DFT results

MACE-MPA-0 (machine-learned potential) run on InAuO (P4/mmm) (remark: without LO-TO splitting) finished: maximum zone-center phonon frequency (no LO-TO splitting) = 277 cm⁻¹
DFT-LDA run on bismuth trifluoride (BiF3) (No. 62) finished: enthalpy of formation = -2.5 eV/atom; vs expt.: formation enthalpy -899.6 kJ/mol (solution calorimetry)